{"compound": "CuAu-type CuInS2", "method": "HSE06", "calculated Eg [eV]": 1.21, "expt.": "CuInS2 (tetragonal, I-42d): band gap = 1.5 eV (direct)"}
{"compound": "LiCuGeSe3", "space_group": "P1", "system": "1/1 SL", "method": "HSE06", "calculated Eg [eV]": 1.13}
{"compound": "HfRuGe", "space_group": "P-6m2", "method": "AM05", "calculated Eg [eV]": 0.00}
{"compound": "Heusler MnCo2Si", "space_group": "Fm-3m", "method": "HSE06", "calculated Eg [eV]": 0.00, "expt.": "band gap = 0 eV (full-Heusler, metallic, no gap)"}
{"compound": "MgCrN2", "space_group": "P63/mmc", "method": "WC", "remark": "doubtful: the gap is so narrow that the bands may be crossed or inverted", "calculated Eg [eV]": 0.07}
{"compound": "intermetallic MgNbFeCo", "space_group": "P4/nmm", "system": "1/1 SL", "method": "LDA", "calculated Eg [eV]": 0.00}
{"compound": "HfTiGe2O8", "space_group": "P2/c", "system": "2 + 2 superlattice", "method": "r2SCAN", "calculated Eg [eV]": 2.99}
{"compound": "AlB2-type LuB2", "space_group": "P6/mmm", "method": "LDA (VWN)", "calculated Eg [eV]": 0.00}
{"compound": "CuInSeS", "space_group": "P-4", "system": "2/2 SL", "method": "HSE06", "calculated Eg [eV]": 0.99, "expt.": "CuInSeS (I-42d): band gap = 1.25 eV (powder, diffuse reflectance)"}
{"compound": "L10 TaIr", "method": "vdW-DF-C09", "calculated Eg [eV]": 0.00}
{"compound": "Pd", "space_group": "Im-3m", "method": "PBEsol", "calculated Eg [eV]": 0.00, "expt.": "Pd (phase not stated): band gap = 0 eV (a metal, no gap)"}
{"compound": "intermetallic W2IrPt5", "space_group": "Amm2", "method": "r2SCAN", "calculated Eg [eV]": 0.00}
{"compound": "wolframite-type InVO4", "method": "r²SCAN0", "calculated Eg [eV]": 4.03}
{"compound": "Cs2SnGeI6", "space_group": "R3m", "system": "2 + 2 superlattice", "method": "HSE06@PBE", "remark": "doubtful: the k-mesh, or the interpolation on it, may be too coarse", "calculated Eg [eV]": 0.56, "expt.": "Cs2SnGeI6 (alloy, R3m): band gap = 1.5 eV (film, optical absorption)"}
{"compound": "ZnIn2GeP4", "space_group": "I-42m", "method": "CAM-B3LYP", "calculated Eg [eV]": 4.09}
{"compound": "intermetallic MoWIrCo", "space_group": "P4/mmm", "system": "1/1 SL", "method": "r2SCAN", "calculated Eg [eV]": 0.00}
{"compound": "Ag2O3", "space_group": "Fdd2", "method": "GW (G₀W₀@r²SCAN)", "calculated Eg [eV]": 1.23}
{"compound": "PNBr2", "space_group": "Cmc21", "method": "GW (G₀W₀@HSE06)", "calculated Eg [eV]": 6.52}
{"compound": "ordered Sr0.5Ca0.5AgAs0.5P0.5", "space_group": "P3m1", "system": "1/1 SL", "method": "HSE06", "calculated Eg [eV]": 0.60}
{"compound": "intermetallic Mg2Co2Ga3", "space_group": "C2/m", "method": "PBEsol", "calculated Eg [eV]": 0.00}
{"compound": "Zr2Mn2Co2SnPb", "space_group": "P-4m2", "system": "1/1 SL", "method": "LDA", "remark": "not the ground state; doubtful: the cells may be in different spin or electronic states, so their differences needn't come from the stated change", "calculated Eg [eV]": 0.00}
{"compound": "ordered Ba0.25Sr0.75InAs0.5P0.5", "space_group": "I4mm", "system": "1/1 SL", "method": "PBEsol+D3(BJ)", "calculated Eg [eV]": 0.00}
{"compound": "ordered Ag2PbSe1.5S1.5", "space_group": "Cm", "system": "2/2 SL", "method": "PBEsol", "calculated Eg [eV]": 0.00}
{"compound": "2H-YCuO2", "space_group": "P6_3/mmc", "method": "PBEsol", "calculated Eg [eV]": 2.67, "expt.": "YCuO2 (phase not stated): optical gap = 3.5 eV"}
{"compound": "intermetallic TiFe4Zn", "space_group": "F-43m", "method": "v2-sregTM", "remark": "doubtful", "calculated Eg [eV]": 0.00}
{"compound": "ordered Mo0.5W0.5Pt2Pd2", "space_group": "P2_1/m", "system": "2/2 SL", "method": "PBEsol", "calculated Eg [eV]": 0.00}
{"compound": "HfV3", "space_group": "P4/nmm", "method": "r2SCAN", "calculated Eg [eV]": 0.00}
{"compound": "intermetallic YScAu2Cd2", "space_group": "P4/mmm", "system": "1/1 SL", "method": "OFR2", "calculated Eg [eV]": 0.00}
{"compound": "BaCa2Zn2In2", "space_group": "R-3m", "method": "PBEsol", "calculated Eg [eV]": 0.00}
{"compound": "TaPtSe3Te", "space_group": "P3m1", "method": "HSE06+D3(BJ)", "calculated Eg [eV]": 0.00}
{"compound": "SnGeO4", "space_group": "Cmmm", "method": "HSE06", "calculated Eg [eV]": 2.93}
{"compound": "MnNiAl2", "space_group": "P4/mmm", "method": "LDA", "calculated Eg [eV]": 0.00}